FeNbGe2 in Pmmn, spins up-up-down-down; DFT (r2SCAN); highest spin magnetic moment among all atomic sites 2.746 μ_B
C1 Ga1 Ti2 in No. 160; DFT (r2SCAN); volume 13.6 A^3/atom
Cl4 Cu2 Mn1 in No. 82; PBEsol+SOC; highest spin magnetic moment among all atomic sites 4.310 μ_B; largest magnitude of the atomic orbital moment μ_L 0.004 μ_B
Ge1 Si1 Sn2 in No. 166, biaxially strained by +2.4% in the (11-20) plane; GFN1-xTB (tight binding); volume 28.3 A^3/atom
Ni1 Rh6 V5 in No. 71; BEEF-vdW; average DOS within approximately ±0.4 eV of the Fermi level 1.018 states/eV per atom
V2MoNi in P4/mmm, at 3 GPa; DFT (r2SCAN); volume strain ε_V -1.297 %
S7 Se1 Sn2 Ta2 in No. 156, shear strain of +4.5% between the [11-20] and [1-100] directions; hybrid DFT (HSE06); average DOS within approximately ±0.4 eV of the Fermi level 0.252 states/eV per atom
Ag2 Al1 Ni3 in No. 12; EAM (force field); volume 14.3 A^3/atom
Bi2 C15 O15 W3 in No. 2, at 0.5 GPa; hybrid DFT (HSE06); calculated band-gap energy 2.68 eV
Ir1 Pd1 Pt1 Si3 in No. 99; DFT-PBEsol; calculated band-gap energy 0.00 eV
Cd2 Hg2 Mg1 S5 in No. 160, at 4 GPa; revTPSS; hole eff. mass (directional harmonic avg.) 0.257 mₑ
Co2 Cu3 Ni1 in No. 156; PBEsol+DMFT; long-time d-shell moment in the paramagnet (maximum over sites) 0.961 μ_B; largest equal-time local magnetic moment of any d shell 1.645 μ_B; m*/m_band 2.465
Ni5Ag3 in Pmm2; EAM (force field) (remark: without LO-TO splitting); highest optical phonon frequency at Γ 242 cm⁻¹
Br2 I1 Sn1 in No. 12, -3% (001) biaxial strain, out-of-plane dimension fixed; MACE-MPA-0+D3(BJ) (machine-learned potential); E_strained − E_unstrained 5.983 meV atom⁻¹; average of the two in-plane principal stresses (tension taken as positive) -0.840 GPa
4H-ZnS in P63mc, -1% uniaxial strain along [0001]; DFT-PBEsol; lattice parameter a 3.796 Å; c-axis lattice parameter 12.27 Å; D_calc 4.225 g cm⁻³; avg. NN distance r_NN 2.314 Å; shortest Zn–X distance (X in the first shell) 2.311 Å; longest Zn–X distance (X = first-shell neighbor) 2.319 Å [experiment: unstrained ZnS (4H, P63mc): a = 3.82, c = 12.48 Å; unstrained ZnS (phase not stated): density = 4 g/cm³ (powder, typical pigment grade)]
BaVAs2O8 in C2/m; DFT (r2SCAN); volume 14.4 A^3/atom [experiment: BaVAs2O8 (P21/c): volume = 13.99 Å³/atom (diffraction)]
Cu3 Ta1 in No. 225; DFT-PBEsol; average DOS within approximately ±0.2 eV of the Fermi level 0.366 states/eV per atom; average band velocity magnitude at E_F 4.618 10⁵ m/s
Co2 Ir1 Si5 Ti1 in No. 156, biaxially strained by +0.5% in the (0001) plane; rSCAN; average DOS within approximately ±0.2 eV of the Fermi level 0.487 states/eV per atom
LaPdInGa2 in Imm2; PET-OMat-S (machine-learned potential); volume 22.1 A^3/atom
Cu3 Mo1 in No. 194; mBEEF (remark: doubtful: it includes the strain energy of another functional's geometry); formation energy per atom 0.37 eV per atom
Sc2FeAl4Sn2 in I4/mmm; MS-PBEl; volume 19.1 A^3/atom
CuCoSnSe4 in Imma, +3% biaxial strain in the (001) plane, other dimensions held; DFT (r2SCAN); calculated min. direct gap 0.346 eV
Al1 Co2 Hf2 Ir2 Sn1 in No. 115; DFT-PBEsol; D_calc 13.67 g cm⁻³; avg. NN distance r_NN 2.688 Å; lattice parameter a 4.412 Å; c-axis lattice parameter 6.270 Å; average distance from the Sn site to its 8 nearest neighbors 2.743 Å
As2 Ge2 Te5 in No. 164, uniaxial [0001] strain of +1.5%; B3LYP; calculated band-gap energy 1.09 eV